| Crystal | Space group | Case | expt. | Functional | Remark | Result |
|---|---|---|---|---|---|---|
| OH-terminated m-HfO₂(1̄11) (terminal OH: 2.3 nm⁻², bridging OH: 2.3 nm⁻²) | - | O atom (in ClMoO2; bonded to Mo, and to Hf of the surface; one of 2 alike) of the adsorbed product of the step O-H* + MoO2Cl2 → O-MoO2Cl* + HCl, adsorbed at a surface density of 0.76 × 10¹⁴ per cm² | - | PBEsol ΔSCF on r2SCAN+rVV10 geometries | its lab check passed, but had no case like this; the product may have lower forms | core-level O 1s binding energy (from the vacuum level of the adsorbate-free surface, calibrated to one measured line) 536.04 eV; core-level O 1s binding-energy shift (relative to the substrate's own line) 0.69 eV |
| orthorhombic calcium silver silicide (Ca₂AgSi₃) | Fmmm | a is the shortest and c the longest lattice vector | a = 8.315, b = 8.646, c = 14.391 Å (diffraction, on the paper's own axes) | r2SCAN | - | lattice constant a 8.294 Å; lattice constant b 8.657 Å; lattice constant c 14.351 Å |
| polar Pca2₁ phase of ZrO₂ with 12.5 cat.% Ga and F on 6.25% of anion sites | - | relaxed lattice parameters and positions (zero stress), one Zr₂₈Ga₄O₆₀F₄ SQS, no configurational averaging | - | PBEsol | not checked against measurements | mean optical permittivity 5.23 |
| gas-phase dissociative electron attachment e⁻ + BH2(SMe) → BH(SMe) + H⁻ | - | - | - | ωB97M-V//ωB97X-D3(BJ) | not checked against measurements | thermochemical threshold energy at 0 K 3.69 eV |
| fluorine substituting for oxygen in amorphous indium zinc oxide with In:Zn = 2:1 | - | at the oxygen position bound to indium at 2.11, 2.14 and 2.16 Å and to zinc at 2.39 Å before defect formation | - | HSE06 (relaxed in HSE06) | a learned potential made the glass; not checked against measurements; one site in one model | reaction energy of filling the O vacancy (negative if favourable) (from ½F2, charge 0 when empty and +1 when filled, Fermi level at the conduction band minimum) -5.44 eV; reaction energy of filling the O vacancy (negative if favourable) (from ½F2, charge +2 when empty and +1 when filled, Fermi level at the conduction band minimum) -3.59 eV |
| Co_i in amorphous HfSiO₄ | - | defect charge 0, ensemble average over cells | - | r2SCAN | a learned potential made the glass | Bader charge of Co (at the start of migration) 0.41 e; net spin moment (at the start of migration) 1.7 μB; distance from Co to its nearest atom (at the start of migration) 1.92 Å; strain energy of the glass (at the start of migration) 1.27 eV |
| amorphous-phase InGaZnO₄ | - | O atom (neighbours Zn at 1.97 Å (which has 4 O), Zn at 2.04 Å (3 O), Zn at 2.07 Å (4 O), In at 2.13 Å (5 O); 2.78 Å from the defect) at an O vacancy (charge 0; the missing O was bonded to 1 Ga and 2 Zn; nearest metals Zn at 1.6 Å, Ga at 1.7 Å, Zn at 1.8 Å, Zn at 2.7 Å and Zn at 3.3 Å), spectral broadening 1 eV, measured ZnO peak used as the energy calibration standard | - | r2SCAN with half a core hole | such values missed their lab check; a learned potential made the glass | onset of the O K-edge absorption (where the cross-section reaches 0.25 Mb) 531.94 eV; centroid of the O K-edge absorption (over 528 to 548 eV) 538.52 eV; peak energy of the O K-edge absorption (1st of 4 peaks) 534.9 eV; peak energy of the O K-edge absorption (2nd of 4 peaks) 537.0 eV; peak energy of the O K-edge absorption (3rd of 4 peaks) 543.6 eV; peak energy of the O K-edge absorption (4th of 4 peaks) 545.3 eV |
| zinc-blende cadmium sulfide | F4̄3m | phosphorus dopant on a cadmium site, growth conditions Δμ_P = 0 eV and Δμ_Cd = 0 eV, measured from the elemental solids or gases | - | r2SCAN with HSE06 band edges | not checked against measurements | formation energy with Fermi level at valence band top (charge +2) 1.07 eV; formation energy with Fermi level at valence band top (charge +1) 1.83 eV; formation energy with Fermi level in mid gap 2.88 eV |
| amorphous Ta₂O₅ with 4.7 OH per 100 Å² of surface | - | reaction C4H12NOSi* + H2 → C4H13NOSi + H* at a full inhibitor layer of bis(dimethylamino)dimethylsilane (bound by SiMe2(NMe2)2 + H* → SiC4H12N* + C2H7N; 3.1 per nm²), lateral cell area: 1.27 nm² | - | r2SCAN+rVV10 | this method missed its lab check on layers' densities and losses; one patch of a glass that a learned potential made; the slab has a lower form | reaction energy (from the separated reactants to the adsorbed products) 1.33 eV; reaction energy (from the separated reactants to the separated products) 2.24 eV; desorption energy of the gaseous product 0.92 eV |
| orthorhombic barium platinum arsenide (BaPtAs₂) | Cmcm | r²SCAN geometry, c < a < b setting | - | r2SCAN | - | ballistic conductance per area (across the (111) plane) 0.399 ×10¹⁵ S/m² |
| vapor-phase ligand metathesis of GeCl₄ with SiH₂Cl₂ giving GeHCl₃ and SiHCl₃ | - | - | - | CCSD(T)//ωB97X-D3(BJ) | not checked against measurements | reaction enthalpy at 298 K -34.0 kJ/mol |
| fcc rhodium(111) / fcc iridium(111) | - | bottom-up layer order, up to 0.6% applied strain, close-packed rows parallel | - | r2SCAN | an idealized interface | interlayer spacing (between the lower Rh and the upper Ir) 2.21 Å; shortest Rh-Ir distance (between the lower Rh and the upper Ir) 2.70 Å |
| Si(111), with one H on each top Si atom | - | etch step (*Si)GeF3 + HF(g) → *SiH + GeF4(g) (HF breaking the last Ge-Si back bond), 1.15 nm² cell | - | HSE06-D3(BJ)//r2SCAN+rVV10 with a CCSD(T) cluster correction | r2SCAN+rVV10 missed its lab check on barriers; a lower path may exist | activation barrier (from the adsorbed state) 2.46 eV; transition-state energy (relative to the separated reactants) 2.17 eV; reverse barrier (from the adsorbed products) 2.03 eV |
| *CH₃CH(CH₃)NC(CH₃)O → *CH₃CH(CH₂)NC(CH₃)O + *H over Co(0001) | - | - | - | optB88-vdW//rev-vdW-DF2 | the same calculation in rev-vdW-DF2 missed its lab check | activation barrier from the adsorbed reactant 0.86 eV |
| Ce-substituted Pca2₁ Hf₀.₅Zr₀.₅O₂, 6.25% of cation sites | - | (111) film, biaxial strain ε = -2%, one quasi-random cation arrangement in a Hf₁₅Zr₁₅Ce₂O₆₄ cell | - | r2SCAN+rVV10 | - | effective coordination number of O 3.4; mean bond length of O 2.131 Å |
| D019 Mg₃Sn | - | r2SCAN-optimized geometry | - | r2SCAN+SOC | - | ballistic conductance per area (across the (0001) plane) 0.718 ×10¹⁵ S/m²; ballistic conductance per area (across the (10-10) plane) 0.603 ×10¹⁵ S/m²; ballistic conductance per area (across the (11-20) plane) 0.611 ×10¹⁵ S/m²; ballistic conductance per area (across the (10-11) plane) 0.675 ×10¹⁵ S/m² |
| amorphous 1:3:6 indium-gallium-zinc oxide | - | Ga atom (neighbours O at 1.83, 1.85 and 1.86 Å; nearest metal Zn at 2.88 Å; 1.85 Å from the defect) with the most spin in its sphere at an O vacancy (charge +1; the missing O was bonded to 1 In, 1 Ga and 2 Zn; nearest metals Ga at 1.9 Å, Zn at 2.0 Å, Zn at 2.3 Å, In at 2.8 Å and Ga at 3.5 Å) | - | LAK on r2SCAN geometries | not checked against measurements; a learned potential made the glass; the isotropic part lacks core polarization; this form is never the stable one in HSE06 | isotropic ⁶⁹Ga hyperfine coupling 1008 MHz; principal ⁶⁹Ga hyperfine value (smallest in size) 951 MHz; principal ⁶⁹Ga hyperfine value (middle in size) 953 MHz; principal ⁶⁹Ga hyperfine value (largest in size) 1122 MHz |
| amorphous 1:1:2 indium-gallium-zinc oxide | - | O atom (bonded to 2 Ga and 2 Zn; 2.51 Å from the defect) at interstitial H (charge -1; as H on metal; nearest metals Zn at 1.7 Å, Ga at 1.7 Å, Zn at 2.9 Å, Zn at 3.0 Å and In at 3.3 Å) | - | r2SCAN | such values missed their lab check; a learned potential made the glass; usually not the lowest form at this charge; includes a lasting rearrangement of the glass | quadrupole coupling C_Q of ¹⁷O 2.75 MHz; field-gradient asymmetry η 0.64 |
| reactant adduct in the vapor-phase protolysis step Ga(CH₃)₃ + N₂H₄ → Ga(NH₂NH)(CH₃)₂ + CH₄ | - | total electron spin 0 | - | ωB97X-D3(BJ) | - | Ga-C distance (bond that the reaction breaks) 2.00 Å; Ga-C Mayer bond order (bond that the reaction breaks) 0.99; H-N distance (bond that the reaction breaks) 1.01 Å; H-N Mayer bond order (bond that the reaction breaks) 0.98; Ga-N distance (bond that the reaction forms) 2.18 Å; Ga-N Mayer bond order (bond that the reaction forms) 0.37 |
| amorphous Al2O3 with 7.2 OH per nm² | - | reaction O-H* + Ru(EtCp)2 → O-Ru(EtCp)* + EtCpH (Ru(EtCp)2 = bis(ethylcyclopentadienyl)ruthenium) at a full inhibitor layer of aniline (bound by aniline + OH* → C6H6N* + H2O; 4.5 per nm²), less one molecule per cell,, 1.11 nm² cell, gas at 10 Pa | - | transition-state theory on ωB97M-V//r2SCAN+rVV10 | not checked against measurements; a surface atom is drawn up, over an unknown barrier; crowded by its periodic images; from a constrained structure, not a true saddle; one patch of a glass that a learned potential made; the slab has a lower form; with estimated vibrations | log10 of the rate constant of the reaction from the adsorbed state in s⁻¹ (250 °C) -35.1 |
| amorphous In-Ga-Zn oxide (In:Ga:Zn = 4:2:3) | - | H atom (of a hydroxyl; nearest O at 0.973 and 2.06 Å; its O has Zn at 2.02 Å (which has 5 O), Zn at 2.03 Å (4 O), In at 2.45 Å (6 O)) at interstitial H (charge +1; as a hydroxyl; nearest metals Zn at 2.4 Å, In at 2.5 Å, Zn at 2.5 Å, In at 2.6 Å and In at 2.6 Å) | - | LAK on r2SCAN geometries | such values missed their lab check, which had only other elements; a learned potential made the glass | quadrupole coupling C_Q of ²H 0.273 MHz; field-gradient asymmetry η 0.04 |
| the gas-phase dissociative ionization e⁻ + PdOCl → PdO + Cl⁺ + 2 e⁻ | - | - | - | ωB97M-V//ωB97X-D3(BJ) | not checked against measurements | thermochemical threshold energy at 0 K 15.84 eV |
| monoclinic HZO | Pc | sodium diffusing interstitially, an ordered alloy, path: the lowest for long-range travel along one line, charge +1 | - | r2SCAN | a rival form or path lies close; not checked against measurements | migration volume (positive if pressure raises the barrier) 4.4 Å³; slope of the migration barrier with tensile biaxial strain in the (001) plane -152 meV/%; slope of the migration barrier with tensile strain under uniaxial stress along [100] -109 meV/% |
| Mo((CH3)3CN)2(N(CH3)2)2 adsorbed on Si-terminated tetragonal MoSi2(112) | - | - | - | rev-vdW-DF2 | - | shortest bond from adsorbate Mo to surface Si 2.80 Å; shortest bond from adsorbate Mo to surface Mo 3.02 Å; shortest bond from adsorbate N to surface Si 1.75 Å; longest C-C bond length within the adsorbate 1.54 Å; longest Mo-N bond length within the adsorbate 2.48 Å; longest C-N bond length within the adsorbate 1.50 Å |